Computed values

* cubic quadruple perovskite SrMn7O12: r²SCAN+U E_form -2.16 eV/atom
* tetragonal CuMg2InS4 (copper magnesium indium sulfide) (space group I-42m): DFT-r2SCAN volume per atom 21.9 A^3/atom
* (011) orthorhombic CuPS surface (space group Pnma): DFT-r2SCAN E_surf 0.47 J/m²
* monoclinic LiNi3AlO5 (lithium nickel aluminum oxide) (space group Cm), (010) facet: r²SCAN+U E_surf 2.10 J/m²
* cubic NiSi2 (nickel silicide) (space group Fm-3m): DFT-r2SCAN ΔE (rutile) 397 meV/atom
* orthorhombic Fe2CoAl2B2 (iron cobalt aluminum boride) (space group Cmmm), (111) facet: DFT-r2SCAN E_surf 2.09 J/m²
* tetragonal Ba2ZrS4 (barium zirconium sulfide) (space group I4/mmm): DFT-r2SCAN volume per atom 28.1 A^3/atom
* monoclinic YSb3Se6 (space group P2_1/m): r²SCAN+rVV10 E_form -0.75 eV/atom
* monoclinic Ra3Ge4P6 (space group P2_1/m): DD-r²SCANH with spin-orbit coupling calculated bandgap 1.25 eV
* tetragonal SrMoO4: r²SCAN+U rigidity modulus 36 GPa, Young modulus 92 GPa; vs experiment: shear modulus = 36.37 GPa (298 K, Hill average from single-crystal elastic constants, ultrasonic pulse), Young's modulus = 87 GPa
* triclinic NiAsO3 (space group P1): derived from the RPA on the spins' coupling (on r²SCAN+U's orbitals) absolute RPA energy difference between the ferromagnetic state and the lowest-energy competing magnetic order 6 meV per magnetic atom
* CaNbO3 (space group Pnma), (010) surface: DFT-r2SCAN E_surf 1.34 J/m²
* orthorhombic La3CoSi2 (lanthanum cobalt silicide) (space group Pnma): DFT-r2SCAN (remark: the magnetic order is undecided) max. atomic moment 1.10 μB, magnetization 0.00 T, spin polarization ratio at the Fermi energy (absolute value) 0.00 %, energy advantage of parallel spin alignment over the best alternative arrangement -2 meV per magnetic atom
* triclinic Cu3(AsO4)2 (space group P-1): r²SCAN+U calculated smallest valence-to-conduction band separation at the same k-point 2.26 eV
* 3C-GaP: AFQMC on cohesion (against r²SCAN) AFQMC correction to the cohesive energy 0.12 eV/atom
* tetragonal RbNaS (rubidium sodium sulfide) (space group P4/nmm): r²SCAN+rVV10 volume per atom 27.2 A^3/atom; vs experiment: volume = 27.78 Å³/atom (diffraction)
* cubic Ga4Sb3P (space group P-43m): r²SCAN+rVV10 ρ_calc 5.36 g/cm^3, energy relative to the most stable decomposition products 51 meV/atom, atomisation energy per atom 3.24 eV/atom
* tetragonal LiAlO2 (lithium aluminum oxide) (space group I-42d): AFQMC on cohesion (with the RPA's size correction) atomisation energy per atom calculated with AFQMC 5.68 eV/atom, relative correlation contribution to the cohesive energy 29 %
* 1T-PtS2 (space group P-3m1): r²SCAN+rVV10 E_form -0.44 eV/atom; vs experiment: formation enthalpy = -108.8 kJ/mol
* monoclinic FeNiSb4 (iron nickel antimonide) (space group P2/m): PBEsol+DMFT at 600 K with a fixed double counting share of the density of states projected onto magnetic ions at the poorer gap edge in dynamical mean-field theory (0 if there is no gap or a wide band sets it) 0.00 %
* rhombohedral Cu3MgFe2O8 (copper magnesium iron oxide) (space group R-3m), (11-20) facet: DFT-r2SCAN E_surf 1.30 J/m²
* ScNbO4 (space group I41/a): DFT-r2SCAN net magnetic moment μ 0.00 μ_B/atom
* tetragonal Ca2MgHgS4 (calcium magnesium mercury sulfide) (space group I-42m): DFT-HSE06 calculated bandgap 2.97 eV
* Ti2GaN MAX phase: DFT-PBEsol bulk modulus K 172 GPa; vs experiment: bulk modulus = 189 GPa (anvil cell compression)